Computed values

CHGNet 0.3.0 (machine-learned potential) predicts that a sheet of GeSSe (remark: without LO-TO splitting) has a top zone-centre optical mode of 318 1/cm.
PET-MAD-S 1.6 (machine-learned potential) predicts that rock salt indium antimonide (uniaxial [111] strain of -0.5%) (remark: without LO-TO splitting) has a top zone-centre optical mode of 99 1/cm. When unstrained InSb (F-43m) is measured, the highest zone-centre phonon is 184.8 cm⁻¹.
MACE-MPA-0 (machine-learned potential) predicts that a free-standing 2D crystal of carbon (C) (uniaxially strained in-plane by +0.5%, normal to a shortest lattice vector) (remark: without LO-TO splitting) has a top zone-centre optical mode of 1220 1/cm.
LDA predicts that CuAu-I-type Ga2SbAs (-0.8% isotropic strain within the (110) plane) (remark: without LO-TO splitting) has a top zone-centre optical mode of 252 1/cm.
SevenNet-0 (machine-learned potential) predicts that Ta3Hf2CrSb2 in Pm (remark: without LO-TO splitting) has a top zone-centre optical mode of 211 1/cm.
MACE-MPA-0 (machine-learned potential) gives InGaAs2 in P3m1 ((0001)-plane biaxial strain: +1.6%, cell clamped out of plane) (remark: without LO-TO splitting) a top zone-centre optical mode of 228 1/cm.
AM05 gives In2AsSb in P3m1 (at 1.5 GPa) (remark: without LO-TO splitting) a top zone-centre optical mode of 209 1/cm.
MACE-MPA-0 (machine-learned potential) predicts that Co3Bi2Te2 in C2/m (remark: without LO-TO splitting) has a top zone-centre optical mode of 246 1/cm.
PBEsol gives MgZn3S4 in P3m1 (+1.5% biaxial strain in the (0001) plane) (remark: without LO-TO splitting) a top zone-centre optical mode of 380 1/cm.
PBE gives Mg4SiGe in P4/mmm (uniaxial [100] strain of -3%) (remark: without LO-TO splitting) a top zone-centre optical mode of 326 1/cm.
PBEsol gives C15 NaAu2 (-0.5% isotropic strain within the (001) plane) (remark: without LO-TO splitting) a top zone-centre optical mode of 224 1/cm.
PBEsol predicts that Cr2Tl in I4/mmm (+3% biaxial strain in the (001) plane) (remark: without LO-TO splitting) has a top zone-centre optical mode of 309 1/cm.